Computed values

compound & space group & system & theory & remark & result & experiment \\
\hline
L10 NiPt & - & - & phonons alone in PBEsol, with the spins held in order, at 300 K & - & phonon-limited mean free path of electrons at 300 K 24.4 nm; phonon-limited resistivity at 300 K 4.42 μΩ cm & - \\
Mg2TeI2 & R-3m & - & HSE06+D3 & - & net moment 0.0 μB per atom & - \\
SrZrF6 & Cmme & - & r2SCAN+rVV10 & - & net moment 0.0 μB per atom & - \\
MnPd3O6 & P2/m & temperature: 300 & r2SCAN+U & without scattering by electrons or spins; metallic, and in good metals electrons carry most of the heat; the lattice part leaves out scattering by electrons, so may be too high & lattice thermal conductivity in its best direction at 300 K by the Boltzmann equation in r2SCAN+U 38.18 W/(m K); mean lattice thermal conductivity with one isotope of each element at 300 K by the Boltzmann equation in r2SCAN+U 25.75 W/(m K); lattice thermal conductivity along a at 300 K by the Boltzmann equation in r2SCAN+U 21.63 W/(m K); lattice thermal conductivity along b at 300 K by the Boltzmann equation in r2SCAN+U 38.18 W/(m K); lattice thermal conductivity along c at 300 K by the Boltzmann equation in r2SCAN+U 16.68 W/(m K) & - \\
YPtGa5 & P4/mmm & (102) surface plane & DFT-r2SCAN & - & surface energy 0.9 J/m² & - \\
BaPbTeO6 & P312 & (0001) surface & DFT-r2SCAN & - & surface energy 0.7 J/m² & - \\
B19 WIr & - & (100) surface plane & DFT-r2SCAN & - & surface energy 2.8 J/m² & - \\
Ti2Ge & I4/mcm & - & DFT-r2SCAN & - & resistivity at 300 K of a square wire 8 nm wide in r2SCAN 23.8 μΩ cm & - \\
Al4(P2S6)3 & C2 & - & r2SCAN+rVV10 & - & volume 20 Å³ per atom & - \\
GeSeS & P2_1/c & - & DFT-HSE06 & - & calculated least direct gap 3.26 eV; density 3.39 g/cm³; energy above competing phases 16 meV/atom & GeSeS (α): density = 4 g/cm³ \\
YMg2In3 & Cmmm & - & DFT-r2SCAN & - & density 5.66 g/cm³; energy above competing phases 15 meV/atom; states at Fermi level 0.38 per eV per atom & - \\
Y2BiO2 & I4/mmm & - & DFT-r2SCAN & - & volume 20 Å³ per atom & - \\
ZnC3O3N5H5 & Cc & - & an optimally tuned hybrid (PBE-based) & - & tuned share of exact exchange at short range 31.1 %; spread of the Wannier function that it's tuned on 3.67 Å² & - \\
MoTeS & P-3m1 & - & r2SCAN+rVV10 & - & net moment 0.0 μB per atom & - \\
Cu2ZnGeTe4 & I-42m & - & G₀W₀@r2SCAN & - & lifetime of electrons at 2 eV by G0W0 14.0 fs; inelastic mean free path of electrons at 2 eV by G0W0 5.1 nm; inelastic mean free path of electrons at 5 eV by G0W0 1.9 nm; lifetime of holes at 2 eV by G0W0 7.4 fs; inelastic mean free path of holes at 2 eV by G0W0 1.2 nm & - \\
Mg2MnF6 & P-31m & - & DFT-r2SCAN & - & density 3.51 g/cm³; energy above competing phases 26 meV/atom; cohesive energy 4.82 eV/atom & - \\
NaHf3N4 & P63/mmc & (0001) surface & DFT-PBEsol & - & surface energy 0.9 J/m² & - \\
Bi3Se2S2 & C2/m & - & r2SCAN+rVV10 & - & energy of formation -0.3 eV per atom & - \\
Co3AlSi5 & C2/c & - & r2SCAN, from the optical spectrum & - & plasma energy of the free electrons 5.08 eV & - \\
CdSe & P3_221 & - & DFT-r2SCAN & - & calculated band gap 0.6 eV & CdSe (hexagonal, P63mc): band gap = 1.7 eV \\
Sc6FeTe2 & P-62m & - & DFT-r2SCAN & - & bulk modulus 71 GPa & - \\
BaSmCuS3 & Cmcm & - & r2SCANh & 4f levels left out & calculated band gap 2.0 eV & - \\
trigonal Mg3Bi2 & - & - & r2SCAN+rVV10 & - & energy of formation -0.3 eV per atom & formation enthalpy = -150 kJ/mol, or -0.32 eV/atom (298 K, thermochemical tables) \\
Ba2BiIrO6 & R-3 & - & DFT-r2SCAN & - & volume 15 Å³ per atom & - \\